## zinc-blende SiGe (space group F-43m)
DFT-HSE06 results
calculated band gap: 1.12 eV
lab value: Si0.5Ge0.5 (alloy, amorphous): optical gap 1.45 eV (film, hydrogenated a-Si,Ge:H, about 50 at.% Ge, glow discharge, Tauc plot)

## Cd₂STe (space group R3m)
DFT-PBE results
volume per atom: 30.9 Å³ per atom

## Tl₂BiSbSe₄ (space group C2/m)
CHGNet 0.3.0 (machine-learned potential) results
volume per atom: 30.3 Å³ per atom

## VNbO₄ (space group P-4m2), fixed ScNbO₄ cell
DFT (LDA) results
calculated band gap: 0.00 eV

## Sr₃CdFe₂O₆ (space group C2/m), -1.6% (100) biaxial strain
DFT-PBE results
electronic DOS in a window of about ±0.4 eV centered on the Fermi energy: 0.352 states/eV per atom
electron spin polarization in an energy window around EF: -54.79 %
largest local magnetic moment (spin contribution): 2.812 μB
strain energy Es: 5.169 meV atom⁻¹
mean biaxial stress (tension positive): -3.124 GPa

## NaCl-type sodium bromide
SevenNet-l3i5 (machine-learned potential) results
ΔEf: -1.65 eV/atom
lab value: formation enthalpy -361 kJ/mol (compiled standard enthalpy)

## CrNiAs₂Se₆ (space group C2), at 2 GPa
DFT-PBE results
magnetic moment per atom: 0.20 μB per atom

## ZrSnO4 (space group P-3m1), -0.75% biaxial strain in the (0001) plane
PET-OMat-S+D3(BJ) (machine-learned potential) results
strain energy Es: 2.012 meV atom⁻¹
mean biaxial stress (tension positive): -3.083 GPa

## FeCo2Ni (space group P-6m2)
DFT-PBE results
volume per atom: 11.1 Å³ per atom

## In₂Al₂As₃Bi (space group Pm)
PBEsol+D3(BJ) results
volume per atom: 26.7 Å³ per atom

## CaPd₅ (space group P6/mmm), -0.8% (0001) biaxial strain
DFT-PBEsol results
electronic DOS in a window of about ±0.2 eV centered on the Fermi energy: 0.843 states/eV per atom
strain energy Es: 1.620 meV atom⁻¹
mean biaxial stress (tension positive): -1.902 GPa

## V₂SeS (space group Pmmn)
DFT-PBEsol results
longest center-to-vertex distance in the S coordination polyhedron: 2.318 Å

## Zn₃BiPAs₂ (space group P-6m2)
DFT (LDA) results
remark: doubtful
electronic DOS in a window of about ±0.2 eV centered on the Fermi energy: 0.139 states/eV per atom

## Ga3AlO6 (space group R3), +3% biaxial strain in the (0001) plane
GFN1-xTB (tight binding) results
volume per atom: 10.7 Å³ per atom

## NbTi2Si2Ge (space group P2/m)
rSCAN results
remark: doubtful: it includes the strain energy of another functional's geometry
ΔEf: -0.46 eV/atom

## FeNi₃B₄ (space group Cm), shear strain of +1.5% between the [010] and [001] directions
DFT-PBEsol results
average nearest-neighbor distance: 1.930 Å
shortest bond length from Fe to its first coordination sphere: 2.048 Å
longest center-to-vertex distance in the Fe coordination polyhedron: 2.146 Å